r2SCAN+rVV10 predicts that Na4AuGa intermetallic (I4/mcm, No. 140) has a magnetic moment per atom of 0.00 μB/atom.
DFT (r2SCAN) gives Ba2FeSbO6 (P4/mmm, No. 123) a magnetic moment per atom of 0.00 μB/atom.
r2SCAN+rVV10 predicts that potassium gold telluride (KAuTe) (P6_3/mmc, No. 194) has a crystal density of 6.63 g/cm³, a formation energy ΔEcp relative to the most competing phases of -50 meV per atom, a cohesive energy per atom of 3.12 eV atom⁻¹ and an electronic DOS g(EF) of 0.02 per eV per atom.
hybrid DFT (HSE06) predicts that Sm4Fe3GeO12 (P1, No. 1) has a heat of formation of -2.66 eV atom⁻¹.
hybrid DFT (HSE06) gives mercury palladium oxide (HgPdO2) (C2/m, No. 12) a heat of formation of -0.38 eV atom⁻¹.
DFT (r2SCAN) gives Be4BP (I4_1/amd, No. 141) an atomic volume of 9.6 Å³/atom.
DFT (r2SCAN) gives Na3Sc3C2Cl4 (P-3m1) a G of 41.5 GPa and a modulus of elasticity in tension of 103 GPa.
DFT-PBE predicts that Pb2O(SO4) (C2/m, No. 12) has an atomic volume of 16.6 Å³/atom. Experimentally, it has a volume of 15.61 Å³/atom (diffraction).
G0W0@r2SCAN (with r2SCAN's spin-orbit coupling added) predicts that LuTeF7 (P42_12, No. 90) has a calculated minimum direct band gap (G0W0+SOC) of 8.66 eV and a calculated difference between the direct and fundamental band gaps (G0W0+SOC) of 0.17 eV.
HSE06+D3 predicts that NbOI2 (C2, No. 5) has an atomic volume of 25.7 Å³/atom.
hybrid DFT (HSE06) predicts that TlNbTeO6 (Ima2, No. 46) has a calculated band-gap energy of 4.30 eV.
a fit to the RPA's screening (on r2SCAN's bands) predicts that Li(NH3)Cl (Cmc2_1, No. 36) has a range-separation parameter μ of 1.27 Å⁻¹.
r2SCAN+rVV10 gives potassium hafnium sulfide (K4HfS4) (P-42_1c, No. 114) a magnetic moment per atom of 0.00 μB/atom.
r2SCAN+rVV10 gives Tl2Hg3Se3S (Cc) a crystal density of 8.69 g/cm³, a formation energy ΔEcp relative to the most competing phases of 1 meV per atom and a cohesive energy per atom of 2.34 eV atom⁻¹.
DFT (r2SCAN) gives CsZn2AlTe4 (P2) a heat of formation of -0.72 eV atom⁻¹.
DFT-PBE gives Sc3Ni2Al3 intermetallic (P-62m, No. 189) a calculated band-gap energy of 0.00 eV.